DFT results

Experiment gives In2Ge2O7 (C2/m) a = 6.647, b = 8.773, c = 4.918 Å (300 K, X-ray diffraction, on the paper's own axes). According to GGA-PBE, thortveitite-type indium germanate (C2/m) ((010) in-plane biaxial strain of +2.4%) has a lattice parameter a of 6.927 Å, a unit cell dimension b of 8.718 Å, a lattice parameter c of 5.129 Å, a density of 5.347 g/cm3, a nearest-neighbor distance averaged over all atoms of 1.845 Å and a smallest first-neighbour distance of germanium of 1.755 Å.
At the PBE+U level, NaMgVF₆ (P-31c) shows a lattice parameter a of 5.312 Å and a lattice parameter c of 8.966 Å.
At the r²SCAN level, Si₃C (P3m1) ((0001) in-plane biaxial strain of +2.4%) shows a lattice parameter a of 3.502 Å, a lattice parameter c of 17.69 Å, a density of 2.552 g/cm3, a nearest-neighbor distance averaged over all atoms of 2.060 Å, a smallest first-neighbour distance of silicon of 1.926 Å and a longest Si bond length in the first coordination shell of 2.353 Å.
At the GGA-PBE level, Cs2ScInBr6 (Fm-3m) shows a lattice parameter a of 11.69 Å, a density of 3.767 g/cm3 and a nearest-neighbor distance averaged over all atoms of 3.013 Å.
Experimentally, ZrTiO4 (orthorhombic, Pbcn) has a density of 5.15 g/cm³ (theoretical density from unit cell). According to LDA, ZrTiO₄ (zirconium titanate) (Pc) has a lattice parameter a of 4.912 Å, a unit cell dimension b of 4.915 Å, a lattice parameter c of 5.292 Å, a density of 5.313 g/cm3, a nearest-neighbor distance averaged over all atoms of 1.899 Å and a β angle of the conventional unit cell of 96.43 °.
At the GGA-PBE level, In₄GaPAs₄ (I4mm) ((001) in-plane biaxial strain of +1.5%) shows a lattice parameter a of 4.051 Å, a lattice parameter c of 28.09 Å, a density of 6.192 g/cm3, a nearest-neighbor distance averaged over all atoms of 2.734 Å, a smallest first-neighbour distance of arsenic of 2.675 Å and a longest As bond length in the first coordination shell of 2.995 Å.
At the GGA-PBE level, TaMoN (R3m) shows a lattice parameter a of 2.964 Å, a lattice parameter c of 15.18 Å, a density of 12.54 g/cm3 and a nearest-neighbor distance averaged over all atoms of 2.158 Å.
Experimentally, NbSi2 (hexagonal, P6222) has a density of 5.45 g/cm³. At the LDA level, C11b niobium disilicide (I4/mmm) shows a lattice parameter a of 3.244 Å, a lattice parameter c of 8.163 Å, a density of 5.764 g/cm3, a nearest-neighbor distance averaged over all atoms of 2.661 Å, a smallest first-neighbour distance of niobium of 2.673 Å and a longest Nb bond length in the first coordination shell of 2.710 Å.
At the GGA-PBEsol level, Sr₂ZrSnS₆ (P-3m1) (at p = 4.5 GPa) shows a lattice parameter a of 6.546 Å, a lattice parameter c of 5.867 Å, a density of 4.405 g/cm3 and a nearest-neighbor distance averaged over all atoms of 2.636 Å.
At the GGA-PBEsol level, HfNb₂TiC₄ (C2/m) shows a lattice parameter a of 10.45 Å, a unit cell dimension b of 3.148 Å, a lattice parameter c of 5.450 Å, a density of 8.656 g/cm3, a nearest-neighbor distance averaged over all atoms of 2.201 Å and a β angle of the conventional unit cell of 99.97 °.
Experimentally, SrAl4 (I4/mmm) has a = 4.461, c = 11.209 Å and a density of 2.948 g/cm³ (X-ray density). According to GGA-PBEsol, SrAl₄ (I4/mmm) has a lattice parameter a of 4.413 Å, a lattice parameter c of 11.20 Å, a density of 2.979 g/cm3, a nearest-neighbor distance averaged over all atoms of 2.780 Å, a smallest first-neighbour distance of aluminum of 2.592 Å and a longest Al bond length in the first coordination shell of 2.670 Å.
At the GGA-PBEsol level, HfTiN2 (P-6m2) (-1% uniaxial strain along [1-100]) shows a lattice parameter a of 3.009 Å, a lattice parameter c of 5.232 Å, a density of 10.23 g/cm3, a nearest-neighbor distance averaged over all atoms of 2.153 Å, a smallest first-neighbour distance of hafnium of 2.204 Å and a longest Hf bond length in the first coordination shell of 2.215 Å.
According to GGA-PBEsol, Pb3Ti2SnO9 (P4mm) has a lattice parameter a of 3.943 Å, a lattice parameter c of 12.43 Å, a density of 8.422 g/cm3, a nearest-neighbor distance averaged over all atoms of 2.049 Å, a smallest first-neighbour distance of lead of 2.519 Å and a longest Pb bond length in the first coordination shell of 3.105 Å.
At the GGA-PBE level, Ta₂NbN₃ (P-62m) shows a lattice parameter a of 5.231 Å, a lattice parameter c of 2.916 Å, a density of 11.94 g/cm3 and a nearest-neighbor distance averaged over all atoms of 2.099 Å.
According to rVV10, Sn₃GeO₄ (Cm) has a lattice parameter a of 5.167 Å, a unit cell dimension b of 4.658 Å, a lattice parameter c of 11.89 Å, a density of 5.719 g/cm3, a nearest-neighbor distance averaged over all atoms of 2.101 Å and a β angle of the conventional unit cell of 91.54 °.
In experiments on unstrained AgAsS2 (trechmannite, R-3), a = 13.98, c = 9.12 Å (single crystal) and the density is 4.7 g/cm³. At the GGA-PBEsol level, trechmannite (AgAsS₂) ((0001) in-plane biaxial strain of -2%) shows a lattice parameter a of 13.47 Å, a lattice parameter c of 9.397 Å, a density of 5.000 g/cm3, a nearest-neighbor distance averaged over all atoms of 2.335 Å, a smallest first-neighbour distance of silver of 2.547 Å and a longest Ag bond length in the first coordination shell of 2.656 Å.